MgPb2SeTe2 [I4/mmm] / r2SCAN / electron effective mass m*: 0.22 m_e
Pt2RuTi3Si3 [P3m1] / MACE-MPA-0 (machine-learned potential) / bulk modulus B: 135 GPa
face-centered cubic Ir, (110) biaxial strain, ε = +3% / PET-OMAD-S (machine-learned potential) / volume per atom: 14.7 Å³/atom; vs experiment: unstrained Ir (Fm-3m): volume 14.15 Å³/atom (diffraction)
SnTi2Pb3O9 [Cm], uniaxial strain ∥ [001]: -4.5%, transverse dimensions constant / r2SCAN / average nearest-neighbor distance: 2.031 Å / shortest center-to-vertex distance in the Sn coordination polyhedron: 1.993 Å / distance from tin to the furthest atom in its first coordination sphere: 2.120 Å
Ti4Mo [I4/m], +1.5% uniaxial strain along [100] / r2SCAN / electronic DOS in a window of about ±0.2 eV centered on the Fermi energy: 1.438 states/eV per atom / E_strain: -0.115 meV atom⁻¹ / σ_uniaxial (tensile > 0): 0.838 GPa
UK2F6 [P-62m] / LDA / net magnetic moment μ: 0.22 μB per atom
PbTi4C2Se [P-6m2], at the lattice parameters of Zr4PbC2Se / HSE06 / electronic DOS in a window of about ±0.2 eV centered on the Fermi energy: 0.410 states/eV per atom
AlNaSe2 [I-42d] / HSE06 / E_form: -1.19 eV atom⁻¹
Ni2SSe2 [R-3m], at 1.5 GPa / LDA / electronic DOS in a window of about ±0.2 eV centered on the Fermi energy: 0.632 states/eV per atom
MoSnPtTe6 [Cm] / PBEsol / E_form: -0.16 eV atom⁻¹
InScN2 [P3m1], uniaxial strain ∥ [0001]: -1.2% / PBEsol / electron effective mass m*: 0.18 m_e
Ge3Sc2Se3Te3 [R3m], at 4 GPa / r2SCAN+rVV10 / volumetric change: -9.339 %
AlGa3BAs5 [R3m], at the lattice parameters of Ga3AlBP5 / r2SCAN / arithmetic mean of the Voigt and Reuss shear moduli: 55.33 GPa / Young's modulus (Voigt–Reuss–Hill average): 145.3 GPa / elastic constant C11: 205.0 GPa / elastic constant C12: 86.05 GPa / elastic constant C13: 84.23 GPa
Co2PtGe4 [R-3m] / HISS / electronic DOS in a window of about ±0.2 eV centered on the Fermi energy: 0.323 states/eV per atom
Ag2SbGaSe4 [Ama2] / PBEsol / a: 8.697 Å / lattice constant b: 8.307 Å / length of lattice vector c: 11.93 Å / mass density: 5.572 g cm⁻³ / average nearest-neighbor distance: 2.491 Å
Hf2Ti2C3O [R-3m], at 15 GPa / r2SCAN / electronic DOS in a window of about ±0.2 eV centered on the Fermi energy: 0.364 states/eV per atom / arithmetic mean of the Voigt and Reuss shear moduli: 189.1 GPa / Young's modulus (Voigt–Reuss–Hill average): 467.2 GPa / elastic constant C11: 559.4 GPa / elastic constant C12: 165.7 GPa / elastic constant C13: 176.9 GPa